First-principles data

Within PBE, a free-standing 2D crystal of ordered Hf0.5Zr0.5Se2 (strained +1% along both in-plane axes) (remark: without LO-TO splitting) is found to have a highest-frequency Γ mode without LO–TO splitting of 233 cm^-1.

NbCrCN (P3m1) was studied in MACE-MPA-0 (machine-learned potential) (remark: without LO-TO splitting), where its highest-frequency Γ mode without LO–TO splitting equals 479 cm^-1.

Within LDA, NiZnSn2 (P-3m1) (remark: without LO-TO splitting) is found to have a highest-frequency Γ mode without LO–TO splitting of 241 cm^-1.

NiAs-type SnCu (P63/mmc) (-1.5% uniaxial strain along [0001]) was studied in PET-OMat-S (machine-learned potential) (remark: without LO-TO splitting), where its highest-frequency Γ mode without LO–TO splitting equals 223 cm^-1.

Within PBEsol, Mg2ZnO3 (I4/mmm) (uniaxial [100] strain of +0.8%) (remark: without LO-TO splitting) is found to have a highest-frequency Γ mode without LO–TO splitting of 559 cm^-1.

Experimentally, unstrained Bi2Te3 (tetradymite, R-3m) has a highest zone-centre phonon of 134 cm⁻¹ (Raman spectroscopy). Within GFN1-xTB (tight binding), dibismuth tritelluride (R-3m) (+1.2% equibiaxial strain in (0001)) (remark: without LO-TO splitting) is found to have a highest-frequency Γ mode without LO–TO splitting of 172 cm^-1.

PbSrTiSnO6 (P4/mmm) was studied in SevenNet-0 (machine-learned potential) (remark: without LO-TO splitting), where its highest-frequency Γ mode without LO–TO splitting equals 737 cm^-1.

Within PET-OMat-S (machine-learned potential), ordered Sc0.5In0.5N (Cm) (remark: without LO-TO splitting) is found to have a highest-frequency Γ mode without LO–TO splitting of 583 cm^-1.

Within r2SCAN, SnCdS2 (P4/mmm) (remark: without LO-TO splitting) is found to have a highest-frequency Γ mode without LO–TO splitting of 191 cm^-1.

When HgTe (zinc blende, F-43m) is measured, the highest zone-centre phonon is 116 cm⁻¹ (film, 1.5 K, resonant Raman scattering). Within PBE, cinnabar mercury(II) telluride (-2% equibiaxial strain in (0001)) (remark: without LO-TO splitting) is found to have a highest-frequency Γ mode without LO–TO splitting of 165 cm^-1.

Ru2VN3 (P-6) was studied in PET-OMat-S (machine-learned potential) (remark: without LO-TO splitting), where its highest-frequency Γ mode without LO–TO splitting equals 623 cm^-1.

Na2LiS3 (Amm2) was studied in PBEsol (remark: without LO-TO splitting), where its highest-frequency Γ mode without LO–TO splitting equals 459 cm^-1.

Within MACE-MPA-0 (machine-learned potential), Fe2GaAl (P4/mmm) (remark: without LO-TO splitting) is found to have a highest-frequency Γ mode without LO–TO splitting of 294 cm^-1.

cadmium dichloride (R-3m) (+1% equibiaxial strain in (0001)) was studied in PBE+D3(BJ) (remark: without LO-TO splitting), where its highest-frequency Γ mode without LO–TO splitting equals 220 cm^-1.

titanium disilicide (Immm) was studied in PBE (remark: without LO-TO splitting), where its highest-frequency Γ mode without LO–TO splitting equals 303 cm^-1.

A free-standing 2D crystal of lead sulphide (keeping the PbSe lattice) was studied in LDA (remark: without LO-TO splitting), where its highest-frequency Γ mode without LO–TO splitting equals 293 cm^-1.

MnCoPdCu (Pmm2) was studied in MACE-MPA-0 (machine-learned potential) (remark: without LO-TO splitting), where its highest-frequency Γ mode without LO–TO splitting equals 226 cm^-1.

In2GaP2Sb (Imm2) (keeping the In2GaAs2Sb lattice) was studied in PBEsol (remark: without LO-TO splitting), where its highest-frequency Γ mode without LO–TO splitting equals 307 cm^-1.

When AlP (F-43m) is measured, the zone-centre TO phonon is 54.6 meV (300 K). Within GFN1-xTB (tight binding), B3 aluminum monophosphide (remark: without LO-TO splitting) is found to have a highest-frequency Γ mode without LO–TO splitting of 369 cm^-1.

As measured, CdS (F-43m) has a highest zone-centre phonon of 246 cm⁻¹ (film, 4.1 nm, 100 K, in situ resonant Raman). Within PET-MAD-S 1.6+D3(BJ) (machine-learned potential), wurtzite cadmium(II) sulfide (remark: without LO-TO splitting) is found to have a highest-frequency Γ mode without LO–TO splitting of 306 cm^-1.

Within PBEsol, ordered AlP0.5Sb0.5 (P3m1) (remark: without LO-TO splitting) is found to have a highest-frequency Γ mode without LO–TO splitting of 412 cm^-1.

Fe2PtPdNi8 (P2/m) was studied in PET-OMat-S (machine-learned potential) (remark: without LO-TO splitting), where its highest-frequency Γ mode without LO–TO splitting equals 267 cm^-1.

Within MACE-MPA-0 (machine-learned potential), Y2ScAlO6 (P4/mmm) (remark: without LO-TO splitting) is found to have a highest-frequency Γ mode without LO–TO splitting of 813 cm^-1.

In2PAs (P-4m2) (+2.4% biaxial strain in the (001) plane) was studied in PET-MAD-S 1.6+D3(BJ) (machine-learned potential) (remark: without LO-TO splitting), where its highest-frequency Γ mode without LO–TO splitting equals 293 cm^-1.